Simulation summary

alpha-NaVO3 (space group C2/c)
functional: r2SCAN0
calculated Eg (direct): 6.14 eV
experiment: band gap = 3.1 eV (powder, 295 K, diffuse reflectance)

beta-PbF2
functional: HSE06+D3
calculated Eg (direct): 5.85 eV
experiment: band gap = 5.0 eV (cubic)

ZnSb2O6 (space group P42/mnm), geometry: r2SCAN
functional: CAM-B3LYP
calculated Eg (direct): 5.85 eV
experiment: band gap = 3.35 eV (powder, UV-vis diffuse reflectance)

Ba2YInTe5 (space group Cmc21), on the r2SCAN+rVV10 structure
functional: CAM-B3LYP
calculated Eg (direct): 3.77 eV
experiment: band gap = 1.36 eV (powder, diffuse reflectance)

In6S7 (space group P21/m)
functional: PBE+D3
calculated Eg (direct): 0.12 eV
experiment: band gap = 0.64 eV (single crystal, electrical conductivity and Hall coefficient against temperature)

cadmium thiogallate (CdGa2S4), geometry: r2SCAN
functional: HSE06 with spin-orbit coupling
calculated Eg (direct): 3.27 eV
experiment: smallest direct gap = 3.25 eV (thiogallate, 300 K, forbidden transition, optical)

FeSi-type RuGe
functional: rev-vdW-DF2
calculated Eg (direct): 0.24 eV
experiment: band gap = 0.15 eV (B20 cubic, ceramic, electrical resistivity)

tetragonal TlSe, geometry optimized at the r²SCAN+rVV10 level
functional: r2SCAN0
calculated Eg (direct): 1.91 eV
experiment: smallest direct gap = 0.99 eV (in the basal plane, polarised optical measurement)

Cr2SiO4 (space group Fddd)
functional: B3LYP
calculated Eg (direct): 4.18 eV

Tl2Cd2(SO4)3 (space group P213)
functional: r2SCANh
calculated Eg (direct): 5.93 eV

AlVTe2O8 (space group P21/c), geometry optimized at the r²SCAN+rVV10 level
functional: DD-r2SCANH with spin-orbit coupling
calculated Eg (direct): 4.70 eV
experiment: band gap = 2.9 eV (UV-vis diffuse reflectance)

Mg2Si (space group Fm-3m), on the r2SCAN structure
functional: DFT-HSE06
calculated Eg (direct): 2.54 eV
experiment: smallest direct gap = 2.17 eV (roughly, at 77 K, by reflectivity)

benitoite-type BaTiSi3O9
functional: vdW-DF2
calculated Eg (direct): 2.95 eV

Pd(IO3)2 (space group Pbca), on the r2SCAN+rVV10 structure
functional: DD-RSH-CAM with spin-orbit coupling
calculated Eg (direct): 4.39 eV

TlBiTe2 (space group R-3m)
functional: BLYP
calculated Eg (direct): 0.64 eV

tetragonal CsAuBr3 perovskite (space group I4/mmm), geometry optimized at the r²SCAN+rVV10 level
functional: HISS
calculated Eg (direct): 0.97 eV
experiment: band gap = 1.6 eV (optical measurement)

Cs2AgBiCl6 double perovskite, geometry optimized at the r²SCAN+rVV10 level
functional: G0W0 from HSE06
calculated Eg (direct): 4.82 eV

InBr (space group Cmcm)
functional: AM05
calculated Eg (direct): 1.16 eV
experiment: smallest direct gap = 2.33 eV (2 K, polarised reflection)

Li2PbGeS4 (space group I-42m), geometry: r2SCAN
functional: evGW0
calculated Eg (direct): 3.69 eV

natrotantite (Na2Ta4O11), geometry: r2SCAN
functional: QSGW with the vertex
calculated Eg (direct): 6.42 eV
experiment: smallest direct gap = 4.5 eV (powder, UV-vis diffuse reflectance)

KZn4(BO3)3 (space group P2/c)
functional: DFT-PBE
calculated Eg (direct): 2.87 eV

orthorhombic HoCoO3
functional: rVV10
remark: 4f levels left out
calculated Eg (direct): 0.44 eV

columbite CaNb2O6, geometry: r2SCAN
functional: DD-r2SCANH with spin-orbit coupling
calculated Eg (direct): 6.31 eV

PbB4O7 (space group Pmn21)
functional: r2SCANh
calculated Eg (direct): 6.26 eV